{"compound": "CoAg₄Sn", "space_group": "C2/m", "method": "PET-OMat-S (machine-learned potential)", "K0 [GPa]": 87}
{"compound": "PbZn₄S₄Te", "space_group": "R3m", "method": "MACE-MPA-0 (machine-learned potential)", "C11 [GPa]": 68.76, "C12 [GPa]": 32.78, "C13 [GPa]": 30.10, "C33 [GPa]": 103.1, "C44 [GPa]": -41.12}
{"compound": "HfPt₂Se₅Te", "space_group": "P3m1", "system": "(0001) in-plane biaxial strain of -2.4%", "method": "rVV10", "volume per atom [Å^3/atom]": 24.0}
{"compound": "InGa₂P₃", "space_group": "Cc", "method": "DFT (PBEsol)", "remark": "doubtful", "static dielectric constant κ": 13.3}
{"compound": "TiSiO₄", "space_group": "I-4m2", "method": "PBEsol+U", "lowest zone-center optical phonon frequency (negative if imaginary) [cm^-1]": 244.4, "⟨ε∞⟩": 4.679, "directionally averaged long-wavelength refractive index": 2.163, "extraordinary minus ordinary refractive index": 0.080}
{"compound": "BaZnGa", "space_group": "P-6m2", "method": "HISS", "C13 [GPa]": 20.75, "C33 [GPa]": 53.52, "C44 [GPa]": 14.89, "Poisson's ratio (Voigt–Reuss–Hill average)": 0.345, "isotropic aggregate VP [km/s]": 3.108, "transverse sound velocity vt of the polycrystalline aggregate [km/s]": 1.514}
{"compound": "Hf2TiO6", "space_group": "P-3m1", "method": "HSE06+D3(BJ)", "theoretical VBM–CBM gap [eV]": 3.84}
{"compound": "spinel Si₃N₄", "system": "(111) in-plane biaxial strain of +1%", "method": "sX-LDA", "volume per atom [Å^3/atom]": 8.1, "observed": "unstrained Si3N4 (P63/m): volume 10.39 Å³/atom (150 K, diffraction)"}